Q: What does r2SCAN meta-GGA give for ordered Ba0.5Sr0.5Be2P2 (space group Cmmm, #65)?
A: The D_calc is 3.65 g/cm3, the signed distance to the hull of all other phases (positive above) is 5 meV atom⁻¹ and the cohesive energy Ec is 4.10 eV/atom.

Q: What does r2SCAN+rVV10 give for Y2TiO7 (space group C2/m)?
A: The cell volume per atom is 13.3 Å³/atom.

Task: estimate the r2SCAN meta-GGA result for TcTe3O8 (space group Ia-3).
Answer: maximum local magnetic moment 1.70 μB, saturation magnetization 0.00 T and lowest energy among non-FM spin configurations, referenced to FM -24.7 meV per magnetic atom

Q: What does r2SCAN+U give for FeCsO2 (space group Cmce, #64)?
A: The cell volume per atom is 19.8 Å³/atom.

Q: What does r2SCAN+rVV10 give for CrMgCuTe3 (space group P63mc, #186) (remark: the magnetic order is undecided)?
A: The maximum local magnetic moment is 3.27 μB, the saturation magnetization is 0.24 T, the magnitude of the spin polarisation of the Fermi-level density of states is 67 % and the lowest energy among non-FM spin configurations, referenced to FM is 4 meV per magnetic atom.

Task: estimate the r2SCAN+rVV10 result for CuTiO5Te (space group P-1, #2).
Answer: D_calc 4.98 g/cm3, signed distance to the hull of all other phases (positive above) 79 meV atom⁻¹ and cohesive energy Ec 5.04 eV/atom

Task: estimate the r2SCAN meta-GGA result for IrTh2S (space group Cmcm, #63).
Answer: D_calc 11.94 g/cm3, signed distance to the hull of all other phases (positive above) 47 meV atom⁻¹, cohesive energy Ec 7.02 eV/atom and DOS at the Fermi level 0.62 per eV per atom

Q: What does r2SCAN meta-GGA give for the (100) surface of BaMo3O10 (space group P21/c)?
A: The VBM depth below vacuum is 7.63 eV.

Task: estimate the r2SCAN meta-GGA result for PON (space group I212121, #24).
Answer: incompressibility 58 GPa
As measured, PON (cristobalite-type, I-42d) has a bulk modulus of 59.8 GPa (single crystal, 298 K, fourth-order Birch-Murnaghan fit to 55 GPa, single-crystal X-ray diffraction).

Q: What does r2SCAN+rVV10 give for Al2SeF4 (space group Cmcm)?
A: The D_calc is 3.17 g/cm3, the signed distance to the hull of all other phases (positive above) is 92 meV atom⁻¹ and the cohesive energy Ec is 5.09 eV/atom.

Q: What does r2SCAN meta-GGA give for Cu2Mn (space group Cmme, #67)?
A: The cell volume per atom is 12.5 Å³/atom.

Task: estimate the r2SCAN+DMFT at 600 K with a fixed double counting result for VSi6C6HS2 (space group P3m1, #156) (double counting: fixed, bands: r2scan, kelvin: 600).
Answer: magnetic-ion contribution to the states at the poorer edge of the DMFT gap (0 if there is no gap or a wide band sets it) 0.00 %

Task: estimate the HSE06 hybrid DFT result for LaCu3AlTc3O12 (space group R-3).
Answer: calculated band gap 1.71 eV

Task: estimate the r2SCAN meta-GGA result for SnAg2Lu6Sr6Rb6Te7O42 (space group R-3, #148).
Answer: net spin moment 0.00 μB per atom

Q: What does r2SCAN meta-GGA give for MgFeC2 (space group P63/mmc)?
A: The maximum local magnetic moment is 2.52 μB, the saturation magnetization is 0.00 T, the magnitude of the spin polarisation of the Fermi-level density of states is 0.00 % and the lowest energy among non-FM spin configurations, referenced to FM is -14.7 meV per magnetic atom.

Task: estimate the r2SCAN+rVV10 result for CdSe (space group Fm-3m).
Answer: cell volume per atom 22.6 Å³/atom
Experiment gives CdSe (P63mc) a volume of 28.05 Å³/atom (diffraction).

Task: estimate the r2SCAN meta-GGA result for Ru3Si (space group Pnma, #62).
Answer: net spin moment 0.00 μB per atom

Q: What does HSE06 hybrid DFT give for BaTl2GeTe4 (space group I-42m, #121)?
A: The calculated band gap is 0.81 eV.

Q: What does r2SCAN+U+rVV10 give for MnGeTeO6 (space group P21/c, #14)?
A: The cell volume per atom is 11.1 Å³/atom.

Q: What does r2SCAN meta-GGA give for Ni2In-type NiFeGe?
A: The D_calc is 8.54 g/cm3, the signed distance to the hull of all other phases (positive above) is 52 meV atom⁻¹, the cohesive energy Ec is 4.53 eV/atom and the DOS at the Fermi level is 0.47 per eV per atom.

Task: estimate the HSE06 hybrid DFT result for HgMn4Te4 (space group I4/mmm).
Answer: calculated direct gap Eg^dir 2.18 eV and calculated E_gap with SO coupling 1.63 eV

Q: What does r2SCAN+rVV10 give for Au2IrWSe6 (space group P21/m)?
A: The cell volume per atom is 21.9 Å³/atom.

Q: What does r2SCAN meta-GGA give for GaAuPd2O5 (space group P2/m, #10)?
A: The cell volume per atom is 13.0 Å³/atom.

Q: What does r2SCAN meta-GGA give for Mn4Co2MgLiS8 (space group P-42m, #111)?
A: The D_calc is 3.19 g/cm3, the signed distance to the hull of all other phases (positive above) is 50 meV atom⁻¹, the cohesive energy Ec is 4.08 eV/atom and the DOS at the Fermi level is 0.40 per eV per atom.

Q: What does r2SCAN+rVV10 give for Ga2Fe2Te5 (space group C2, #5)?
A: The cell volume per atom is 28.1 Å³/atom.

Q: What does r2SCAN+U give for ordered CoIn0.5Al0.5O3 (space group P-1, #2)?
A: The maximum local magnetic moment is 2.81 μB, the saturation magnetization is 0.00 T and the lowest energy among non-FM spin configurations, referenced to FM is -60 meV per magnetic atom.

Task: estimate the r2SCAN meta-GGA result for calcium titanate-type Al2MgO4.
Answer: net spin moment 0.00 μB per atom

Q: What does r2SCAN+rVV10 give for MgTi3Se6 (space group C2/m) (remark: the magnetic order is undecided)?
A: The net spin moment is 0.00 μB per atom.

Task: estimate the r2SCAN+U result for VCsF3 (space group P63mc, #186).
Answer: cell volume per atom 16.7 Å³/atom

Q: What does r2SCAN+rVV10 give for BiCrMg2 (space group Pmma, #51)?
A: The net spin moment is 0.00 μB per atom.

Task: estimate the r2SCAN+rVV10 result for In2SbSe5 (space group P2/c).
Answer: D_calc 5.72 g/cm3, signed distance to the hull of all other phases (positive above) 29 meV atom⁻¹, cohesive energy Ec 3.19 eV/atom and DOS at the Fermi level 0.03 per eV per atom

Q: What does r2SCAN+rVV10 give for AgSbTeSe (space group P3m1, #156)?
A: The D_calc is 6.38 g/cm3 and the cohesive energy Ec is 2.91 eV/atom.